NbS3-I: theory against experiment

### Band gap
| source | value | notes |
|---|---|---|
| GGA-PBEsol | 0.30 eV | calculated |
| LDA | 0.27 eV | calculated |
| MN15-L | 0.65 eV | calculated |
| GW (G0W0 from r²SCAN) | 1.10 eV | calculated |
| MVS | 0.55 eV | calculated |
| r²SCAN | 0.56 eV | calculated |
| HSE06, with r²SCAN's spin-orbit correction | 1.09 eV | calculated |
| DD-RSH-CAM with spin-orbit coupling | 1.10 eV | calculated |
| vdW-DF-cx | 0.34 eV | calculated |
| G0W0 with spin-orbit coupling | 1.10 eV | calculated |
| HSE06 | 1.09 eV | calculated |
| SCAN+rVV10 | 0.56 eV | calculated |
| r²SCAN+D4 | 0.50 eV | calculated |
| DD-r²SCANH with spin-orbit coupling | 1.08 eV | calculated |
| measured | 1.0 eV | photoconduction edge |

### Density
| source | value | notes |
|---|---|---|
| HSE06+D3 | 4.124 g/cm³ | calculated |
| HSEsol | 4.08 g/cm³ | calculated |
| vdW-DF3-opt2 | 4.15 g/cm³ | calculated |
| r²SCAN+rVV10 | 4.09 g/cm³ | calculated |
| r²SCAN+D3(BJ) | 4.128 g/cm³ | calculated |
| r²SCAN+D4 | 4.05 g/cm³ | calculated |
| r²SCAN | 3.92 g/cm³ | calculated |
| rev-vdW-DF2 | 4.126 g/cm³ | calculated |
| measured | 4.143 g/cm³ | distorted ZrSe3 type |